barite (BaSO4) by PBEsol (remark: of the electrons alone, at long wavelengths) → optical index n 1.71, birefringence 0.0170 [measured: refractive index = 1.648 (baryte, at 589.3 nm, birefringent), size of the birefringence = 0.012 (baryte, single crystal, at 589 nm)]
lithium iodide (LiI) (Fm-3m) by revPBE+D3 → bulk modulus 26 GPa [measured: bulk modulus = 17.1 GPa (rocksalt, 293 K)]
tetragonal CsO2 by LAK → magnetization M 0.3 μB per atom
calcium tungsten oxide (CaWO4) (I41/a) by revTPSS → theoretical minimum direct energy gap 4.21 eV
intermetallic LaOs2 (P63/mmc) by rev-vdW-DF2 → spin magnetic moment of Os 0.00 μB
thallium bismuth sulfide (TlBiS2) (R-3m) by HSE06 → formation energy per atom -0.4 eV per atom
CdO (Fm-3m) by r²SCAN0 → highest Γ phonon frequency (with NAC) 500 cm-1, LO(Γ) frequency 500 cm-1 [measured: zone-centre LO phonon = 528 cm⁻¹]
Nowotny–Juza LiZnP by B3LYP → theoretical energy gap 2.5 eV [measured: band gap = 2.04 eV (direct)]
rock-salt CsF (Fm-3m), on the r2SCAN structure by G₀W₀@r²SCAN → theoretical minimum direct energy gap 9.45 eV
cadmium chloride (CdCl2) (R-3m) by r²SCAN+rVV10 (remark: the highest polar mode's) → ωTO(Γ) 207 cm-1
intermetallic Pd2Ga (Pnma) by vdW-DF2 → cell parameter a 6.017 angstrom, lattice constant b 4.160 angstrom, c-axis length 8.085 angstrom [measured: a = 5.483, b = 4.056, c = 7.786 Å (295 K, diffraction, on the paper's own axes)]
cubic ZrC by r2SCAN → effective isotropic shear modulus μ 172 GPa, isotropic modulus of elasticity E 413 GPa, isotropic Poisson's ratio 0.202, stiffness matrix element C11 473 GPa, stiffness matrix element C12 109 GPa, stiffness matrix element C13 109 GPa [measured: shear modulus = 162 GPa, Young's modulus = 400 GPa (ceramic, typical value), Poisson's ratio = 0.196 (cubic, 293 K, polycrystal average from single-crystal data), C11 = 472 GPa (single crystal, 298 K, carbon-deficient, ZrC0.89 to ZrC0.94), C12 = 98.7 GPa (single crystal, 298 K, carbon-deficient, ZrC0.89 to ZrC0.94)]
kesterite Cu2ZnGeS4 (I-4) by PBE0 → formation energy per atom -0.6 eV per atom
gamma-CuI by vdW-DF-cx → stiffness matrix element C33 56.9 GPa, stiffness matrix element C44 21.3 GPa, stiffness matrix element C66 21.3 GPa [measured: C44 = 18.2 GPa (sphalerite)]
alpha-Dy by r2SCAN → effective isotropic shear modulus μ 26.4 GPa, isotropic modulus of elasticity E 65.5 GPa, isotropic Poisson's ratio 0.240, stiffness matrix element C11 78.0 GPa, stiffness matrix element C12 25.9 GPa, stiffness matrix element C13 22.1 GPa [measured: shear modulus = 24.8 GPa (hcp), Young's modulus = 61.4 GPa (hcp, 298 K), Poisson's ratio = 0.243 (hcp), C11 = 74.66 GPa (hexagonal, single crystal, 298 K), C12 = 25.3 GPa (single crystal, 300 K), C13 = 22.1 GPa (α, hcp, 300 K)]
antifluorite Mg2Ge by BLYP → bulk modulus 46 GPa [measured: bulk modulus = 54.6 GPa (single crystal, from measured single-crystal elastic constants)]
orthorhombic CaZrO3 (Pnma) by revTPSS → formation energy per atom -3.3 eV per atom [measured: formation enthalpy = -1767 kJ/mol (298 K, Kubaschewski's thermochemical tables)]
argutite (GeO2) by PBEsol → formation energy per atom -1.7 eV per atom [measured: formation enthalpy = -2.004 eV/atom (298.15 K)]
orthorhombic OsB2 (Pmmn) by PBE → effective isotropic shear modulus μ 170 GPa, isotropic modulus of elasticity E 431 GPa, isotropic Poisson's ratio 0.270, stiffness matrix element C11 539 GPa, stiffness matrix element C12 177 GPa, stiffness matrix element C13 125 GPa [measured: Young's modulus = 410 GPa]
KAg2PS4 (I-42m) by r²SCAN+rVV10 → cell parameter a 6.625 angstrom, c-axis length 8.053 angstrom [measured: a = 6.647, c = 8.169 Å (diffraction)]
Gd(NO3)(OH)2 (P21) by revPBE+D3 → spin magnetic moment of Gd 6.84 μB
tantalum aluminum carbide (Ta4AlC3) (P63/mmc) by AM05 → stiffness matrix element C33 392 GPa, stiffness matrix element C44 186 GPa, stiffness matrix element C66 155 GPa
α-Sb5O7I, on the r2SCAN+rVV10 structure by CAM-B3LYP → theoretical minimum direct energy gap 6.37 eV [measured: optical gap = 3.3 eV (2MC, single crystal, 298 K, optical absorption edge)]
AuCu3-type LuPd3 by PBE → volume per atom 17 A^3/atom [measured: volume = 16.43 Å³/atom (diffraction)]
CoGa2O4 (Imma) by HSE06+D3 → cell parameter a 5.752 angstrom, lattice constant b 5.893 angstrom, c-axis length 8.303 angstrom
Na3Li(SO4)2·6H2O (R3c) by LAK → formation energy per atom -1.5 eV per atom
lanthanum gold antimonide (LaAuSb2) (P4/nmm) by HSEsol → volume per atom 25 A^3/atom [measured: volume = 25.66 Å³/atom (diffraction)]
skutterudite IrAs3 by PBE0 → formation energy per atom -0.6 eV per atom
copper tin sulfide (Cu2SnS3) (Cc) by vdW-DF-cx (remark: without LO-TO splitting) → highest phonon wavenumber at q = 0 (without LO–TO splitting) 343 cm-1
rock-salt BaSe (Fm-3m) by r²SCANh → static εr 12 [measured: static permittivity = 10.7]
Cs2HgCl4 (Pnma) by r²SCAN+rVV10 → formation energy per atom -1.7 eV per atom
Heusler Mn2VAl (Fm-3m) by r²SCAN+D4 → spin magnetic moment of Mn 3.26 μB, spin magnetic moment of V 1.99 μB [measured: ordered moment = 1.5 μB (for Mn, give or take 0.3, by neutron diffraction), ordered moment = 0.9 μB (for V, by neutron diffraction)]